Computed values

1. rutile GeO2 [P4_2/mnm], neutral germanium monovacancy, 24-atom simulation cell: r²SCAN calculated max. energy gap near EF 1.869 eV, calculated energy of the lowest unoccupied state relative to the highest occupied state 0.000 eV; vs observed: undoped GeO2 (rutile, P42/mnm): band gap 4.68 eV
2. ordered Mg0.5Zn0.5O [P-6m2]: r²SCAN calculated max. energy gap near EF 1.786 eV, calculated energy of the lowest unoccupied state relative to the highest occupied state 1.786 eV; vs observed: Mg0.5Zn0.5O (alloy): band gap 4.5 eV (film)
3. Mg3Sb2 (magnesium antimonide) [P-3m1], at a (0001) biaxial strain of -1.5%: PBE0 calculated max. energy gap near EF 1.385 eV, calculated energy of the lowest unoccupied state relative to the highest occupied state 1.385 eV; vs observed: unstrained Mg3Sb2 (hexagonal, P-3m1): band gap 0.82 eV
4. calcite-type InBO3: r2SCAN0+D4 calculated max. energy gap near EF 5.522 eV, calculated energy of the lowest unoccupied state relative to the highest occupied state 5.522 eV; vs observed: band gap 5.4 eV (powder)
5. ordered W0.5Mo0.5Se2 [P-3m1]: GFN1-xTB (tight binding) (remark: doubtful: it relaxed to a cell whose proportions differ from the given one's by over 8%) calculated max. energy gap near EF 0.971 eV, calculated energy of the lowest unoccupied state relative to the highest occupied state 0.971 eV; vs observed: W0.5Mo0.5Se2 (monolayer, P63/mmc): optical gap 1.57 eV (monolayer, 300 K, photoluminescence)
6. Na3Ag2Cl5 (sodium silver chloride) [C2/m]: PBE0@PBE calculated max. energy gap near EF 4.961 eV, calculated energy of the lowest unoccupied state relative to the highest occupied state 4.961 eV
7. GeSi2O6 [C2], neutral germanium monovacancy, 36-atom simulation cell: HSE06@PBE calculated max. energy gap near EF 3.511 eV, calculated energy of the lowest unoccupied state relative to the highest occupied state 1.035 eV, net μ_spin per cell 4 μB, largest local spin magnetic moment μ_spin 0.537 μB
8. ZnBe3O3Se [Pm], neutral zinc monovacancy, 32-atom simulation cell: PBEsol (remark: doubtful) calculated max. energy gap near EF 1.044 eV, calculated energy of the lowest unoccupied state relative to the highest occupied state 0.611 eV
9. MnO (manganese oxide) [R-3m], neutral interstitial lithium, 28-atom simulation cell: PBE+U calculated max. energy gap near EF 1.785 eV, calculated energy of the lowest unoccupied state relative to the highest occupied state 0.000 eV; vs observed: undoped MnO (Fm-3m): band gap 4.1 eV (powder, O K-edge x-ray emission and absorption)
10. PbMgSSe [R3m], chlorine dopant on a selenium site, 14.3% Cl substitution: LDA calculated max. energy gap near EF 0.723 eV, calculated energy of the lowest unoccupied state relative to the highest occupied state 0.000 eV
11. SrLiSbS3 [P2_1/c]: PBE0 calculated max. energy gap near EF 3.090 eV, calculated energy of the lowest unoccupied state relative to the highest occupied state 3.090 eV
12. ordered Sn0.5Si0.5O2 [P2], neutral oxygen monovacancy (site 4 of 6), 36-atom simulation cell: HSE06@PBE calculated max. energy gap near EF 4.400 eV, calculated energy of the lowest unoccupied state relative to the highest occupied state 4.400 eV
13. Mg3CdZn2O6 (magnesium cadmium zinc oxide) [P3m1]: PBEsol+U calculated max. energy gap near EF 0.972 eV, calculated energy of the lowest unoccupied state relative to the highest occupied state 0.972 eV
14. ordered In0.5Al1.5O3 [Cm]: PBE calculated max. energy gap near EF 3.264 eV, calculated energy of the lowest unoccupied state relative to the highest occupied state 3.264 eV
15. Ba3Hf2SnO9 (barium hafnium tin oxide) [P4/mmm], yttrium dopant on a barium site (site 2 of 2), 1 in every 6 substituted: PW91 calculated max. energy gap near EF 1.895 eV, calculated energy of the lowest unoccupied state relative to the highest occupied state 0.000 eV
16. CdHgZn2S4 (cadmium mercury zinc sulfide) [Cm], neutral sulfur monovacancy (next to 3 Cd and 1 Zn), biaxially strained by +1% in the (10-10) plane, cell of 32 atoms: r²SCAN calculated max. energy gap near EF 1.471 eV, calculated energy of the lowest unoccupied state relative to the highest occupied state 1.471 eV
17. ordered MoS1.75Se0.25 [Cm]: r²SCAN calculated max. energy gap near EF 0.941 eV, calculated energy of the lowest unoccupied state relative to the highest occupied state 0.941 eV
18. ordered MoS1.5Se0.5 [P-3m1]: PBE+D3(BJ) calculated max. energy gap near EF 0.414 eV, calculated energy of the lowest unoccupied state relative to the highest occupied state 0.414 eV; vs observed: MoS1.5Se0.5 (alloy, P63/mmc): optical gap 1.79 eV (1 layer, photoluminescence)
19. Mg2GeSiO6 [R3], gold dopant on a magnesium site (site 2 of 2), 1 in every 8 substituted: PBE calculated max. energy gap near EF 2.223 eV, calculated energy of the lowest unoccupied state relative to the highest occupied state 0.000 eV
20. Mo2WS4Se2 [P3m1]: LAK calculated max. energy gap near EF 0.616 eV, calculated energy of the lowest unoccupied state relative to the highest occupied state 0.616 eV
21. GeC7 [P-43m]: RPBE calculated max. energy gap near EF 2.515 eV, calculated energy of the lowest unoccupied state relative to the highest occupied state 2.515 eV
22. Ca2HfZrS6 (calcium hafnium zirconium sulfide) [R3], phosphorus dopant on a sulfur site (site 2 of 2), 1 in every 18 substituted: PBE0@PBE (remark: doubtful) calculated max. energy gap near EF 1.787 eV
23. YAl3In2N6 (yttrium aluminum indium nitride) [P3m1], oxygen dopant on a nitrogen site (site 1 of 6), 1 in every 24 substituted: HSEsol calculated max. energy gap near EF 1.757 eV, calculated energy of the lowest unoccupied state relative to the highest occupied state 0.000 eV
24. mixed-valence perovskite AuCsCl3: r²SCAN calculated max. energy gap near EF 1.577 eV, calculated energy of the lowest unoccupied state relative to the highest occupied state 0.598 eV
25. Bi4Sb2Te9, sheet: HSE06 calculated max. energy gap near EF 1.191 eV, calculated energy of the lowest unoccupied state relative to the highest occupied state 1.191 eV
26. beta-Si3N4, neutral nitrogen monovacancy (site 1 of 2), 28-atom simulation cell: PBEsol calculated max. energy gap near EF 1.210 eV, calculated energy of the lowest unoccupied state relative to the highest occupied state 0.000 eV; vs observed: undoped Si3N4 (amorphous): band gap 5.0 eV (stoichiometric)
27. Se5S [C2], bromine dopant on a selenium site (site 1 of 3), 1 in every 30 substituted: HSE06@PBE calculated max. energy gap near EF 0.868 eV, calculated energy of the lowest unoccupied state relative to the highest occupied state 0.868 eV, net μ_spin per cell 1 μB, largest local spin magnetic moment μ_spin 0.277 μB
28. Ca2PI [R-3m], selenium dopant on an iodine site, 14.3% Se substitution: PBE calculated max. energy gap near EF 1.548 eV, calculated energy of the lowest unoccupied state relative to the highest occupied state 0.000 eV
29. alpha-MoTe2, antimony dopant on a tellurium site, 1 in every 16 substituted: LAK calculated max. energy gap near EF 0.660 eV, calculated energy of the lowest unoccupied state relative to the highest occupied state 0.000 eV; vs observed: undoped MoTe2 (2H, P63/mmc): band gap 1.0 eV
30. Si2GeN4 [P1], antimony dopant on a germanium site (site 2 of 4), 1 in every 4 substituted: HSE06@PBE calculated max. energy gap near EF 2.353 eV, calculated energy of the lowest unoccupied state relative to the highest occupied state 1.169 eV, net μ_spin per cell 0.999 μB, largest local spin magnetic moment μ_spin 0.184 μB
31. GeC3 [P-4m2], neutral germanium monovacancy, 32-atom simulation cell: optB88-vdW calculated max. energy gap near EF 1.467 eV, calculated energy of the lowest unoccupied state relative to the highest occupied state 1.467 eV
32. intermetallic ThPdSn [F-43m]: PBEsol calculated max. energy gap near EF 0.342 eV, calculated energy of the lowest unoccupied state relative to the highest occupied state 0.342 eV